DFT results

Experimentally, SrAuBi (P63/mmc) has a volume of 28.80 Å³/atom (diffraction). According to DFT (PBE), SrAuBi [P6₃mc] has a volume of 30.5 Å3/atom.